According to DFT-r2SCAN, Pt$_5$AgSi (P4/mmm) has a phonon free energy at 50 K of 26 meV/atom, a phonon free energy at 100 K of 20 meV/atom, a phonon free energy at 200 K of -4 meV/atom, a phonon free energy at 298 K of -40 meV/atom, a phonon free energy at 600 K of -192 meV/atom and a phonon free energy at 1000 K of -452 meV/atom.
According to r²SCAN+rVV10, CsSn2Cl5 (I4/mcm) has a nearest-neighbour Sn–Cl distance of 2.58 Å and a nearest-neighbour Cs–Cl distance of 3.53 Å.
According to r²SCAN+rVV10, ZnMnGa$_4$Se$_8$ (P$\bar{4}$) (at T = 600 K) has a 50% quantile of the κ$_L$-weighted phonon frequency distribution of 37 1/cm and a 90% quantile of the κ$_L$-weighted phonon frequency distribution of 71 1/cm.
At the DFT-r2SCAN level, Zn$_2$TeS (P$\bar{4}$m2) shows a high-frequency dielectric constant ε$_∞$ of 6.73, an ε$_{ionic}$ of 3.31, an index of refraction of 2.59, a birefringence δ of 0.004, a reflectance in the transparent region below the gap of 0.197 and a clamped-ion polarisability of 14.9 Å³ per formula unit.
At the DFT-r2SCAN level, Ge$_3$O$_4$ (P4$_2$/mbc) (remark: without LO-TO splitting) shows a top zone-centre optical mode of 704 1/cm.
At the DFT-r2SCAN level, rhombohedral nickel carbide shows an electrical resistivity along the a axis at 300 K of 33 μΩ·cm and an electrical resistivity along the c axis at 300 K of 22 μΩ·cm.
At the DFT-r2SCAN level, Na3Mg2P5O16 (P2/c) (at 300 K) shows a cubic-to-harmonic force ratio in percent at classical thermal displacements of 14, a four-phonon share of heat-carrying phonon scattering in per cent of 20 and a percentage of κ$_{lat}$ carried by phonon coherences of 36.
In the lab, BaTiO3 (P4mm) shows a formation enthalpy of -1660 kJ/mol, or -3.441 eV/atom (298 K, Barin's thermochemical tables). According to DFT-r2SCAN, barium titanate (C222$_1$) has an E$_{form}$ of -3.4 eV atom⁻¹.
At the DFT-r2SCAN level, Cu$_2$GaAlS$_4$ (I$\bar{4}$2m) (at T = 300 K) shows a median mean free path of heat-carrying phonons of 180 nm, a median group velocity of heat-carrying phonons of 2.9 km s⁻¹ and a median lifetime of heat-carrying phonons of 62 ps.
At the DFT-r2SCAN level, Nd$_3$NiGaS$_7$ (P6$_3$) (at T = 600 K) shows a frequency at which the normalised accumulated lattice thermal conductivity for 100 nm crystallites reaches 50% of 39 1/cm and a frequency at which the normalised accumulated lattice thermal conductivity for 100 nm crystallites reaches 90% of 101 1/cm.
According to DFT-r2SCAN, SrSnWO$_6$ (P$\bar{3}$1c) (remark: without LO-TO splitting) has a top zone-centre optical mode of 782 1/cm.
At the r²SCAN+rVV10 level, InGeTe$_3$ (R$\bar{3}$) shows an average phonon frequency of the In atoms of 93 1/cm, an average phonon frequency of the Ge atoms of 189 1/cm and an average phonon frequency of the Te atoms of 98 1/cm.